Simulation summary

- CuNbO3 in P2_1/c, monoclinic: r2SCAN meta-GGA volume 11.1 Å³/atom; vs experiment: CuNbO3 (C2/m): volume = 13.54 Å³/atom (diffraction)
- B11 TiAu: DFT-LDA volume 16.1 Å³/atom; vs experiment: TiAu (Pm-3m): volume = 17.23 Å³/atom (diffraction)
- ZrNbZn6 in Cmmm, orthorhombic, ordered variant in P4/mmm: r2SCAN meta-GGA lattice constant a 5.621 Å, lattice constant b 5.624 Å, lattice constant c 7.899 Å, density 7.666 g/cm³, mean distance to the nearest neighbour 2.769 Å
- NiAu2CuIn2 in P3m1, trigonal: sX-LDA density of states within about 0.2 eV of the Fermi level 0.234 states/eV per atom